Compound & Space group & Case & Method & Result & experiment \\
\hline
calcite-type ScBO₃ & - & - & PET-OMAD-S (machine-learned potential) & elastic stiffness coefficient c44 72.39 GPa; νH 0.299; isotropic aggregate VP 8.818 km s⁻¹; transverse wave speed cT in a polycrystalline solid 4.719 km s⁻¹; Debye temperature from elastic constants 729.7 K & - \\
tetragonal Al₂InAs₂Sb & I4̄m2, #119 & - & PET-OMAD-S (machine-learned potential) & elastic stiffness coefficient c44 37.86 GPa; νH 0.282; empirical-model Hv 4.367 GPa; isotropic aggregate VP 4.559 km s⁻¹; transverse wave speed cT in a polycrystalline solid 2.514 km s⁻¹; Debye temperature from elastic constants 279.3 K & - \\
tetragonal Al₂RuNi & P4/mmm, #123 & - & PET-OMat-S (machine-learned potential) & elastic stiffness coefficient c44 104.7 GPa; νH 0.262; isotropic aggregate VP 6.588 km s⁻¹; transverse wave speed cT in a polycrystalline solid 3.744 km s⁻¹; Debye temperature from elastic constants 528.8 K & - \\
WC-type ZrTe & - & - & PBEsol & elastic stiffness coefficient c44 114.5 GPa; νH 0.251; isotropic aggregate VP 4.931 km s⁻¹; transverse wave speed cT in a polycrystalline solid 2.844 km s⁻¹; Debye temperature from elastic constants 329.0 K & - \\
CdGeO₃ ilmenite & - & - & PET-OMAD-S (machine-learned potential) & elastic stiffness coefficient c44 32.56 GPa; νH 0.354; isotropic aggregate VP 5.861 km s⁻¹; transverse wave speed cT in a polycrystalline solid 2.786 km s⁻¹; Debye temperature from elastic constants 415.0 K & CdGeO3 (garnet): transverse speed of sound = 2.95 km/s (polycrystal, sample density 6.50 g/cm3); CdGeO3 (phase not stated): longitudinal speed of sound = 4.78 km/s (polycrystal, complex structure, not garnet, bulk density 5.71 g/cm3) \\
rock-salt CaO & Fm-3m & - & PBE & elastic stiffness coefficient c44 75.70 GPa; νH 0.216; isotropic aggregate VP 7.882 km s⁻¹; transverse wave speed cT in a polycrystalline solid 4.746 km s⁻¹; Debye temperature from elastic constants 647.1 K & C44 = 81 GPa (single crystal, single-crystal ultrasonics), Poisson's ratio = 0.218 (rock salt, 298 K, Hill average of single-crystal constants, pulse ultrasonics), longitudinal speed of sound = 8.118 km/s (rock salt, 298 K, Hill average of single-crystal constants, ultrasonic pulse), transverse speed of sound = 4.812 km/s (lime, polycrystal, 298 K, 98% dense, ultrasonic interferometry), Debye temperature = 673 K (rock salt, 298 K, from elastic constants, Hill average, pulse ultrasonics) \\
β-brass (ZnCu) & Pm3̄m, #221 & - & r2SCAN & elastic stiffness coefficient c44 98.98 GPa; Drude plasma energy ħω_p averaged over directions 9.887 eV; ⟨ρλ⟩ (orientational average) 7.109 10⁻¹⁶ Ω m²; νH 0.361 & C44 = 82.4 GPa (experiment), Poisson's ratio = 0.356 (298 K, adiabatic, Hill average of single-crystal elastic constants, ultrasonic) \\
L12 Al₃Zr & Pm3̄m, #221 & - & PBEsol & elastic stiffness coefficient c44 79.85 GPa; νH 0.232; isotropic aggregate VP 6.947 km s⁻¹; transverse wave speed cT in a polycrystalline solid 4.103 km s⁻¹; Debye temperature from elastic constants 527.5 K & Al3Zr (I4/mmm): Poisson's ratio = 0.19 (single crystal), Debye temperature = 575 K (from elastic constants, from measured room-temperature elastic constants) \\
Ca2As & I4/mmm & - & PET-OMAD-S (machine-learned potential) & elastic stiffness coefficient c44 29.25 GPa; νH 0.195; isotropic aggregate VP 5.058 km s⁻¹; transverse wave speed cT in a polycrystalline solid 3.114 km s⁻¹; Debye temperature from elastic constants 343.6 K & - \\
bcc V & - & - & PBE & elastic stiffness coefficient c44 20.03 GPa; νH 0.414; isotropic aggregate VP 5.987 km s⁻¹; transverse wave speed cT in a polycrystalline solid 2.297 km s⁻¹; Debye temperature from elastic constants 326.0 K & C44 = 42.6 GPa (bcc, 298 K), Poisson's ratio = 0.36 (bcc), longitudinal speed of sound = 6023 m/s (293 K), transverse speed of sound = 2780 m/s (bcc), Debye temperature = 390 K \\
rhombohedral ZnBa & R3̄m, #166 & - & PET-OMAD-S (machine-learned potential) & elastic stiffness coefficient c44 14.20 GPa; maximum zone-centre vibrational frequency of the computational cell 103.0 cm⁻¹; νH 0.228; isotropic aggregate VP 2.884 km s⁻¹; transverse wave speed cT in a polycrystalline solid 1.711 km s⁻¹; Debye temperature from elastic constants 177.9 K & - \\
rhombohedral TiW₄ & R3̄m, #166 & - & PET-OMAD-S (machine-learned potential) & elastic stiffness coefficient c44 92.75 GPa; νH 0.335; isotropic aggregate VP 4.735 km s⁻¹; transverse wave speed cT in a polycrystalline solid 2.360 km s⁻¹; Debye temperature from elastic constants 315.5 K & - \\
chalcopyrite GaP₀.₅As₀.₅ & - & - & PET-OMAD-S (machine-learned potential) & elastic stiffness coefficient c44 54.35 GPa; νH 0.256; empirical-model Hv 6.259 GPa; isotropic aggregate VP 5.144 km s⁻¹; transverse wave speed cT in a polycrystalline solid 2.948 km s⁻¹; Debye temperature from elastic constants 351.4 K & - \\
anti-La2O3-type Mg₃Sb₂ & - & at 1 GPa & PET-OMAD-S (machine-learned potential) & elastic stiffness coefficient c44 20.03 GPa; νH 0.311; isotropic aggregate VP 4.212 km s⁻¹; transverse wave speed cT in a polycrystalline solid 2.204 km s⁻¹; Debye temperature from elastic constants 250.5 K & Mg3Sb2 (P-3m1) at ambient pressure: longitudinal speed of sound = 3.79 km/s, transverse speed of sound = 1.984 km/s (polycrystal, resonant ultrasound spectroscopy), Debye temperature = 241 K (single crystal, calorimetric, T^3 term of low-temperature heat capacity) \\
tetragonal Al₂GaN₂As & I4̄m2, #119 & - & PET-OMAD-S (machine-learned potential) & elastic stiffness coefficient c44 82.30 GPa; νH 0.317; empirical-model Hv 8.137 GPa; isotropic aggregate VP 6.730 km s⁻¹; transverse wave speed cT in a polycrystalline solid 3.483 km s⁻¹; Debye temperature from elastic constants 480.3 K & - \\
matlockite-type BaFBr & P4/nmm & - & PET-OMAD-S (machine-learned potential) & elastic stiffness coefficient c44 17.94 GPa; νH 0.310; isotropic aggregate VP 3.440 km s⁻¹; transverse wave speed cT in a polycrystalline solid 1.805 km s⁻¹; Debye temperature from elastic constants 206.5 K & C44 = 20.9 GPa (sound velocities) \\
purple plague (AuAl2) & Fm-3m & - & PBEsol & elastic stiffness coefficient c44 53.01 GPa; νH 0.339; isotropic aggregate VP 4.713 km s⁻¹; transverse wave speed cT in a polycrystalline solid 2.329 km s⁻¹; Debye temperature from elastic constants 297.0 K & Debye temperature = 297 K (CaF2 type, calorimetric, from 1.4-4.2 K heat capacity, low-temperature calorimetry) \\
tetragonal TiTaC₂ & P4/mmm, #123 & - & PET-OMAD-S (machine-learned potential) & elastic stiffness coefficient c44 130.6 GPa; νH 0.239; isotropic aggregate VP 7.043 km s⁻¹; transverse wave speed cT in a polycrystalline solid 4.125 km s⁻¹; Debye temperature from elastic constants 623.0 K & - \\
defect chalcopyrite CdAl2S4 & I-4 & - & PBEsol & elastic stiffness coefficient c44 33.31 GPa; maximum zone-centre vibrational frequency of the computational cell 445.5 cm⁻¹; νH 0.270; isotropic aggregate VP 4.724 km s⁻¹; transverse wave speed cT in a polycrystalline solid 2.653 km s⁻¹; Debye temperature from elastic constants 313.2 K & - \\
tetragonal AlCuTi₂ & I4/mmm, #139 & - & PET-OMat-S (machine-learned potential) & elastic stiffness coefficient c44 94.32 GPa; νH 0.356; isotropic aggregate VP 5.797 km s⁻¹; transverse wave speed cT in a polycrystalline solid 2.739 km s⁻¹; Debye temperature from elastic constants 370.3 K & - \\
AgCuAl & P3m1 & - & PET-OMat-S (machine-learned potential) & elastic stiffness coefficient c44 32.96 GPa; νH 0.364; isotropic aggregate VP 4.550 km s⁻¹; transverse wave speed cT in a polycrystalline solid 2.104 km s⁻¹; Debye temperature from elastic constants 285.3 K & - \\
defect chalcopyrite Al₂HgS₄ & - & - & PBEsol & elastic stiffness coefficient c44 32.58 GPa; maximum zone-centre vibrational frequency of the computational cell 450.2 cm⁻¹; νH 0.268; isotropic aggregate VP 4.155 km s⁻¹; transverse wave speed cT in a polycrystalline solid 2.341 km s⁻¹; Debye temperature from elastic constants 276.2 K & - \\
tetragonal NbTa₂TiC₄ & I4̄m2, #119 & - & PET-OMAD-S (machine-learned potential) & elastic stiffness coefficient c44 118.8 GPa; νH 0.262; isotropic aggregate VP 6.798 km s⁻¹; transverse wave speed cT in a polycrystalline solid 3.860 km s⁻¹; Debye temperature from elastic constants 579.6 K & - \\
K & Fm-3m & - & AM05 & elastic stiffness coefficient c44 2.68 GPa; Drude plasma energy ħω_p averaged over directions 4.149 eV; ⟨ρλ⟩ (orientational average) 22.46 10⁻¹⁶ Ω m²; νH 0.340 & K (Im-3m): plasma energy = 3.84 eV (300 K, extrapolated from infrared, Drude fit from infrared); K (bcc, Im-3m): Poisson's ratio = 0.35 \\